Calculated properties

With r2SCAN+D3(BJ), we obtain for the Ge_{Bi} defect (site 2 of 2) in rhombohedral Bi₃Se₄ in R-3m (substitution level 1/12) a unit cell dimension a of 4.242 angstrom, a c-axis length of 38.88 angstrom, an average bond length at the dopant site (6 nearest neighbors) of 2.944 angstrom and a ΔV_atom/V_atom of -0.999 %.

Calculations on trigonal Te in P3₁21 with PBEsol+D3(BJ) yield a theoretical largest gap near EF of 0.298 eV and a theoretical occupied-unoccupied gap of 0.298 eV. In the lab, Te (P3121) shows a band gap of 0.33 eV.

With DSH, we obtain for ZnCdSn2S2Cl4 in C2/m a theoretical electronic band gap of 3.60 eV.

Calculations on trigonal Pd₄Sc₃Mg₂ (10-10) in P-3m1 (7.9-Å-thick slab) with WC (remark: doubtful: it includes the strain energy of another functional's geometry) yield a surface energy per unit area of 1.40 J m⁻².

With r2SCAN, we obtain for the Ti_{Hf} defect in cubic Pd₂HfMg in Fm-3m (substitution level 1/8) a substitutional energy of 0.40 eV.

Calculations on tetragonal Nb₄TaSi₃ (1 0 0) in I4/mcm (10.0-Å-thick slab) with r2SCAN yield a surface energy per unit area of 2.66 J m⁻².

With AM05, we obtain for InAl2As3 in Cc a theoretical electronic band gap of 1.25 eV.

With r2SCAN, we obtain for rhombohedral In₈AuPd₆ in R-3 a theoretical electronic band gap of 0.00 eV.

Calculations on a slab cut parallel to the (001) plane of Mo₂Nb₆Hf (about 9 Å thick, orientation given in the ordered crystal's axes, with vanadium in place of the outermost niobium) with HSE06 yield a near-Fermi-level density of states (DOS, window half-width ≈ 0.2 eV) of 0.786 states/eV per atom.

With PET-OMat-S (machine-learned potential), we obtain for hexagonal MoTaSi in P-62m (remark: without LO-TO splitting) a top zone-centre optical mode of 449 cm-1.

With r2SCAN+rVV10, we obtain for the neutral Cuᵢ defect in orthorhombic CrSCl in Pmmn (24-atom simulation cell) a greatest distance moved by any host atom of 0.085 angstrom.

With SevenNet-l3i5+D3(BJ) (machine-learned potential), we obtain for a sheet of TiP2O6F2 in P-3m1 (3 layers) a cleaving energy of 0.34 J m⁻².

With r2SCAN+SOC, we obtain for trigonal Ga₂Pd₃Hf in P-3m1 a near-Fermi-level density of states (DOS, window half-width ≈ 0.4 eV) of 0.423 states/eV per atom.

With r2SCAN, we obtain for HfZrCo2Ni2In2 in P-4m2 a near-Fermi-level density of states (DOS, window half-width ≈ 0.4 eV) of 0.288 states/eV per atom, a spin polarization near EF of 34.63 %, a highest spin magnetic moment among all atomic sites of 1.583 Bohr magnetons and an E_mix (ref. HfCoNiIn and ZrCoNiIn, both F-43m) of 0.156 meV/atom.

With r2SCAN, we obtain for orthorhombic CdPb₂SSe₂ in Imm2 a formation enthalpy of -0.66 eV/atom.

Calculations on the Ru_{Sn} defect in alpha-Sn in Fd-3m (substitution level 1/32) with r2SCAN yield a unit cell dimension a of 6.523 angstrom, an average bond length at the dopant site (4 nearest neighbors) of 2.576 angstrom and a ΔV_atom/V_atom of -1.982 %.

Calculations on the neutral Vac_{Te} defect (site 1 of 3) in monoclinic Cd₂Mg₂SeTe₃ in C2 (32-atom supercell, referenced to the pure elements) with rVV10 (remark: doubtful: it includes the strain energy of another functional's geometry) yield a defect formation enthalpy ΔHf of 2.51 eV.

Calculations on the (110) surface of TiRh8 in I4/mmm (17.1 Å film) with r2SCAN+SOC (remark: doubtful: it includes the strain energy of another functional's geometry) yield a surface energy per unit area of 2.41 J m⁻².

With HSE06, we obtain for hexagonal SnAlTi₄C₂ in P-6m2 a near-Fermi-level density of states (DOS, window half-width ≈ 0.2 eV) of 0.269 states/eV per atom.

Calculations on orthorhombic InNa₅O₄ (0 1 0) in Pmmn (11.4-Å-thick slab) with PBEsol yield an E_vac − E_VBM of 3.68 eV.

With PBEsol, we obtain for orthorhombic CaSr₃Ba₂ in Amm2 an isotropic aggregate VS of 1.381 km/s and a θD from the mean sound velocity of 122.7 K.

With MACE-MPA-0 (machine-learned potential), we obtain for hexagonal SnAu₂Ba₂As (11-20) in P-6m2 (4.6-Å-thick slab) a surface energy per unit area of 0.54 J m⁻².

With PET-OMat-S (machine-learned potential), we obtain for monoclinic Sn₂Cd₂PbTe₅ in Cm a formation enthalpy of -0.31 eV/atom.

With HISS, we obtain for the neutral Vac_{Sb} defect in tetragonal Pt₆CrSb in P4/mmm (32-atom simulation cell) a near-Fermi-level density of states (DOS, window half-width ≈ 0.4 eV) of 0.417 states/eV per atom, a spin polarization near EF of 9.71 % and a highest spin magnetic moment among all atomic sites of 3.433 Bohr magnetons.